First-principles data

crystal  space group  system  method  remark  result  expt.
trigonal Mg3Zn3S4Te2  P3m1  -  DFT (PBEsol)  -  heat of formation -0.81 eV atom⁻¹  -
SnSiC4P8  P-43m  -  PET-OMat-S (machine-learned potential)  without LO-TO splitting  highest phonon wavenumber at q = 0 (without LO–TO splitting) 1313 cm⁻¹  -
tetragonal Co4Ni3Ag  P-4m2  -  r2SCAN meta-GGA  -  average DOS within approximately ±0.2 eV of the Fermi level 0.936 states/eV per atom; spin polarization near the Fermi level -72.92 %; maximum site-projected spin moment 1.956 μ_B  -
SiO2  P6222  -  r2SCAN meta-GGA  without LO-TO splitting  highest phonon wavenumber at q = 0 (without LO–TO splitting) 1206 cm⁻¹  SiO2 (P42/mnm): highest zone-centre phonon 966.2 cm⁻¹ (Raman)
trigonal Fe3Co3Ni4  P3m1  -  vdW-DF2  -  average DOS within approximately ±0.2 eV of the Fermi level 1.219 states/eV per atom; spin polarization near the Fermi level -45.07 %; maximum site-projected spin moment 2.307 μ_B  -
trigonal Ta3Mn8Hg  P3m1  -  MACE-MPA-0 (machine-learned potential)  without LO-TO splitting  highest phonon wavenumber at q = 0 (without LO–TO splitting) 264 cm⁻¹  -
rhombohedral LaSn2TaO6  R-3  -  DFT (PBEsol)  -  heat of formation -2.38 eV atom⁻¹  -
orthorhombic InGa5P3As3  Pmm2  -  DFT-LDA  -  theoretical energy band gap 0.80 eV  -
rhombohedral HfSeBr2  R3m  -  DFT (PBEsol)  doubtful: it relaxed to a cell whose proportions differ from the given one's by over 8%  static k value 11.6  -
rhombohedral LiCa2AgCl6  R3  at 2 GPa  r2SCAN meta-GGA  -  median optical transition energy 9.835 eV  -
trigonal Mg6Co2Ag  P-3m1  -  DFT (PBEsol)  -  bulk modulus B 65 GPa  -
rhombohedral Hf3Ru4Al  R-3m  -  PET-OMat-S (machine-learned potential)  -  heat of formation -0.78 eV atom⁻¹  -
LuSiO  R-3m  -  DFT (PBEsol)  doubtful  average electron effective mass 0.74 m_e  -
triclinic Cu4ZnCdSi2S4Se4  P1  +0.5% uniaxial strain along [010]  DFT (PBEsol)  -  theoretical smallest valence-to-conduction band gap at the same k-point 0.731 eV  -
Mg3CdIr4Rh4Al4  P-43m  -  DFT (PBEsol)  doubtful  average DOS within approximately ±0.4 eV of the Fermi level 0.355 states/eV per atom  -
monoclinic Cu4AgAl  C2/m  -  PET-OMAD-S (machine-learned potential)  -  heat of formation -0.07 eV atom⁻¹  -
monoclinic Ga2SeS  P2/m  +1% uniaxial strain along [010], other dimensions held  DFT (PBEsol)  -  theoretical smallest valence-to-conduction band gap at the same k-point 1.532 eV  -
cubic NbPtCu4  F-43m  +1.2% biaxial strain in the (001) plane  r2SCAN meta-GGA  -  average DOS within approximately ±0.2 eV of the Fermi level 0.569 states/eV per atom; total energy per atom referenced to zero strain 3.637 meV/atom; average in-plane stress (σxx + σyy)/2 (tensile > 0) 3.925 GPa  -
tetragonal FeBr4  I-42m  -  rVV10  -  average DOS within approximately ±0.2 eV of the Fermi level 0.838 states/eV per atom; spin polarization near the Fermi level 99.63 %; shear modulus (VRH average) 3.70 GPa; VRH Young's modulus 10.27 GPa; elastic stiffness c11 17.28 GPa; elastic stiffness c12 13.13 GPa  -
monoclinic CoI3  C2/m  +1.6% uniaxial strain along [010], other dimensions held  DFT-LDA  doubtful  average electron effective mass 0.98 m_e  -
PbMg7S6Se2  P3m1  -  PBEsol+D3(BJ)  doubtful  directionally averaged hole effective mass (harmonic mean) 0.756 m_e  -
Pb2ZrTiO6  P4/mmm  -  SevenNet-0+D3(BJ) (machine-learned potential)  without LO-TO splitting  highest phonon wavenumber at q = 0 (without LO–TO splitting) 736 cm⁻¹  -
monoclinic Ti4Mo3  Cm  -  EAM (force field)  without LO-TO splitting  highest phonon wavenumber at q = 0 (without LO–TO splitting) 310 cm⁻¹  -
Y4N2STeSe  P-1  P-1 order with 60% unlike pairs  HSE06 hybrid DFT  -  theoretical energy band gap 2.13 eV  -